Calculated properties

[GGA-PBEsol] LaAgSn (space group P6₃mc): density = 7.913 g/cm³, mean distance to the nearest neighbour = 2.944 Å, lattice constant a = 4.786 Å, lattice constant c = 7.732 Å, mean distance from the Ag site to its 10 nearest neighbours = 3.206 Å
[r²SCAN] Sr₂SnO₄ (space group Cmce), at 10 GPa: volume = 13.9 Å³ per atom
[GGA-PBEsol] Ta2Fe3Ni (space group R-3m): bulk modulus = 253 GPa
[TM] RbKScF₅ (space group Pmmm), on the lattice of RbKAlF5: calculated band gap = 6.63 eV
[r²SCAN] LaSc₃GaN₅ (space group R3m): hole mass (harmonic mean over directions) = 0.762 m_e
[PET-OMat-S (machine-learned potential)] Pb2Zn2STe3 (space group Pm): shear modulus (Hill average) = 15.53 GPa, Young's modulus (Hill average) = 40.08 GPa, Poisson's ratio (Hill average) = 0.290, longitudinal speed of sound in a polycrystal = 2.861 km/s, transverse speed of sound in a polycrystal = 1.554 km/s, elastic Debye temperature = 164.3 K
[GGA-PBEsol] ZnCd₃S₂Te₂ (space group Cm): volume = 27.4 Å³ per atom
[r²SCAN] PbHgSeTe (space group Cm): elastic Debye temperature = 112.7 K
[r²SCAN] Ca₃PdAl₃Ge₂ (space group P6̄2m): lattice constant a = 6.964 Å, lattice constant c = 4.370 Å, density = 4.097 g/cm³, mean distance to the nearest neighbour = 2.803 Å
[GGA-PBEsol] In₂Al₂PAs₃ (space group Cm), on the lattice of Ga2Al2PAs3 (remark: without LO-TO splitting): top optical phonon = 439 cm⁻¹
[GGA-PBEsol] Cd₂Mg₂SeS₃ (space group C2): transverse speed of sound in a polycrystal = 2.112 km/s, elastic Debye temperature = 244.1 K
[PBEsol+D3] Ga₅P₄Sb (space group Imm2), +1% biaxial strain in the (100) plane, other dimensions held: energy relative to the unstrained cell = 2.580 meV/atom, mean in-plane stress, positive in tension = 1.893 GPa
[r²SCAN-L] CuAl (space group Pm3̄m): volume = 13.0 Å³ per atom [expt.: CuAl (C2/m): volume = 14.03 Å³/atom (diffraction)]
[HSE06+D3(BJ)] ZrPtSSe₃ (space group Pm), on the lattice of TiPtSSe3: calculated smallest direct gap = 0.773 eV
[HSE] LuCo2Ge2 (space group Fmmm): volume = 15.0 Å³ per atom
[HSE] Y₂N (space group I4₁/amd): density of states within about 0.2 eV of the Fermi level = 0.819 states/eV per atom
[GGA-PBEsol] CaAg₃Ga₂ (space group P6/mmm) (remark: without LO-TO splitting): top optical phonon = 212 cm⁻¹
[GGA-PBEsol] MgCd₃O₄ (space group P4̄3m), +1.5% uniaxial strain along [110]: lowest optical phonon at the zone centre (negative if imaginary) = 74.85 cm⁻¹
[evGW0@r²SCAN] SrBi2O4 (space group R-3m), +3% uniaxial strain along [11-20]: calculated band gap = 3.20 eV
[GGA-PBEsol] KAlSbH (space group R3m): static permittivity = 10.2
[PBEsol+DMFT] HfCoAl₅ (space group P4/mmm): largest lasting moment of a d shell in the paramagnet = 0.069 μB, largest instantaneous moment of a d shell = 1.298 μB, mass enhancement of the quasiparticles = 1.072
[SevenNet-l3i5 (machine-learned potential)] La2N (space group P-3m1) (remark: doubtful: it relaxed to a cell whose proportions differ from the given one's by over 8%): bulk modulus = 46 GPa
[r²SCAN+D3(BJ)] SiP (space group P63mc) (remark: doubtful): mean distance to the nearest neighbour = 2.321 Å, shortest distance from Si to another atom = 2.321 Å
[HSE] FePtNi₂ (space group P4/mmm): elastic constant C13 = 127.3 GPa, elastic constant C33 = 103.3 GPa, elastic constant C44 = 114.1 GPa, largest spin moment on one atom = 3.623 μB, Poisson's ratio (Hill average) = 0.287, longitudinal speed of sound in a polycrystal = 4.288 km/s